Computed values

Formula & Symmetry & experiment & Theory & Mean atomic volume [Å³ per atom] \\
\hline
alpha-cristobalite germanium(IV) oxide & - & GeO2 (P42/mnm): volume 9.20 Å³/atom (diffraction) & MACE-MPA-0+D3(BJ) (machine-learned potential) & 14.9 \\
Rb4SeS4 & P-43m & - & MACE-MPA-0 (machine-learned potential) & 35.8 \\
PtIrSi₂ & Pmn2₁ & - & rev-vdW-DF2 & 14.8 \\
HgCd₃SSe₃ & R3m & - & Stillinger-Weber (force field) & 27.0 \\